Simulation summary

## GaAl3As3Sb in Cm, -1.5% biaxial strain in the (100) plane
HSE06 results
calculated E_gap: 1.38 eV

## tetragonal cobalt distannide (CoSn2) in I4/mcm
LAK results
cell volume per atom: 18.8 Å^3/atom
measured: volume 18.42 Å³/atom (diffraction)

## tetragonal Ni2CuAl in I4/mmm, +1% (001) biaxial strain
HSE06 results
lowest optical phonon frequency at Γ (imaginary shown as negative): 193.4 cm-1

## InRhF6 in R-3
HSE06 results
calculated minimum direct energy gap: 3.842 eV
directionally averaged hole effective mass (harmonic mean): 4.700 m0
G_Hill: 28.13 GPa
E_VRH: 64.06 GPa
C11: 57.77 GPa
C12: -6.37 GPa

## tetragonal Rh2LiSi2 in P4/mbm
HSE06 results
density of states N(E) averaged over approximately E_F ± 0.2 eV: 0.173 states/eV per atom

## orthorhombic Zr2MoN in Immm
r²SCAN results
calculated E_gap: 0.00 eV

## alpha-quartz SiO2 in P3221, -1% biaxial strain in the (0001) plane
Vashishta (force field) results
cell volume per atom: 12.4 Å^3/atom
measured: unstrained SiO2 (P3221): volume 12.57 Å³/atom (diffraction)

## tetragonal Ga3PAs2 in I4/mmm
r²SCAN results
density of states N(E) averaged over approximately E_F ± 0.2 eV: 0.476 states/eV per atom

## monoclinic Ta4Ge3Sn in Pm
HSE06 results
cell volume per atom: 19.0 Å^3/atom

## cubic Li4Cl3Br in Pm-3m, -1.2% (001) biaxial strain
r²SCAN results
lowest optical phonon frequency at Γ (imaginary shown as negative): 90.99 cm-1

## hexagonal NbCoP in P-62m
TPSS results
density of states N(E) averaged over approximately E_F ± 0.2 eV: 0.766 states/eV per atom

## tetragonal Hf3TiCN3 in P4/mmm
MACE-MPA-0 (machine-learned potential) results
lowest optical phonon frequency at Γ (imaginary shown as negative): 91.11 cm-1

## hexagonal tantalum diboride (TaB2) in P63/mmc
r²SCAN results
remark: without LO-TO splitting
highest-frequency Γ mode without LO–TO splitting: 885 cm-1

## orthorhombic Mg2Cd2SeTe3 in Fmm2
CAM-B3LYP results
calculated E_gap: 4.69 eV

## orthorhombic HfTi2IrAu2Al3 in Amm2
PBEsol results
remark: without LO-TO splitting
highest-frequency Γ mode without LO–TO splitting: 391 cm-1

## SnGe in C2/m, at 4 GPa
PBEsol results
cell volume per atom: 26.7 Å^3/atom

## Ba4SiGeS4Se4 in Pm
DD-RSH-CAM results
calculated minimum direct energy gap: 3.894 eV

## orthorhombic MgSiN2 in Pna21
LDA results
average ε_∞: 4.330
orientationally averaged refractive index in the long-wavelength limit: 2.081

## AlB3P2As2 in Cmm2
PBEsol results
bulk modulus: 124 GPa

## hexagonal Zr4SnC2Se in P-6m2
optB86b-vdW results
cell volume per atom: 17.1 Å^3/atom

## TlSiS3 in P-31m, +1% biaxial strain in the (0001) plane
r2SCAN+D3(BJ) results
remark: without LO-TO splitting
highest-frequency Γ mode without LO–TO splitting: 530 cm-1

## monoclinic Hf2ZrS6 in Cm, uniaxial [100] strain of +2%
HSE06 results
calculated minimum direct energy gap: 1.937 eV
energy relative to the unstrained structure: 2.486 meV atom⁻¹
uniaxial stress (tension positive): 1.756 GPa

## δ′-NbN in P63/mmc, +0.75% uniaxial strain along [1-100]
r²SCAN results
density of states N(E) averaged over approximately E_F ± 0.2 eV: 0.185 states/eV per atom
average Fermi velocity: 4.511 10⁵ m/s
energy relative to the unstrained structure: 0.966 meV atom⁻¹
uniaxial stress (tension positive): 3.855 GPa

## tetragonal CdNbPd2 in P4/mmm
PBEsol results
elastic-constant Debye temperature T_D: 331.4 K